Computed values

β-trisilicon tetranitride (space group P63/m), start: r²SCAN | G0W0 from r²SCAN | minimum direct G0W0 band gap (r2SCAN starting point) 6.98 eV | E_g,dir − E_g (G0W0 on r2SCAN) 0.23 eV [experimental value: Si3N4 (cubic spinel, Fd-3m): band gap 4.8 eV (powder, soft X-ray absorption and emission spectroscopy)]
chalcopyrite BeSnAs2 (space group I-42d), start: r²SCAN | G0W0 from r²SCAN | minimum direct G0W0 band gap (r2SCAN starting point) 1.72 eV | E_g,dir − E_g (G0W0 on r2SCAN) 0.21 eV
Ba3SeO6 (space group R-3), start: r²SCAN | G0W0 from r²SCAN | minimum direct G0W0 band gap (r2SCAN starting point) 5.27 eV | E_g,dir − E_g (G0W0 on r2SCAN) 0.00 eV
MgBeSe2 (space group I-42d), start: r²SCAN | G0W0 from r²SCAN | minimum direct G0W0 band gap (r2SCAN starting point) 4.54 eV | E_g,dir − E_g (G0W0 on r2SCAN) 0.00 eV
ordered Mg0.75Zn0.25O (space group Pm-3m), start: r²SCAN | G0W0 from r²SCAN | minimum direct G0W0 band gap (r2SCAN starting point) 6.38 eV | E_g,dir − E_g (G0W0 on r2SCAN) 1.27 eV
ordered CdGeAs0.5P1.5 (space group C2), start: r²SCAN | G0W0 from r²SCAN | minimum direct G0W0 band gap (r2SCAN starting point) 1.33 eV | E_g,dir − E_g (G0W0 on r2SCAN) 0.00 eV
ordered BeGe0.5Si0.5N2 (space group Pmn21), start: r²SCAN | G0W0 from r²SCAN | minimum direct G0W0 band gap (r2SCAN starting point) 6.55 eV | E_g,dir − E_g (G0W0 on r2SCAN) 0.00 eV
KZnAs (space group P63/mmc), start: r²SCAN | G0W0 from r²SCAN | minimum direct G0W0 band gap (r2SCAN starting point) 1.35 eV | E_g,dir − E_g (G0W0 on r2SCAN) 0.00 eV
tetragonal bismuthyl bromide (space group P4/nmm), start: r²SCAN | G0W0 from r²SCAN | minimum direct G0W0 band gap (r2SCAN starting point) 3.91 eV | E_g,dir − E_g (G0W0 on r2SCAN) 0.37 eV [experimental value: smallest direct gap 3.0 eV (293 K, optical absorption)]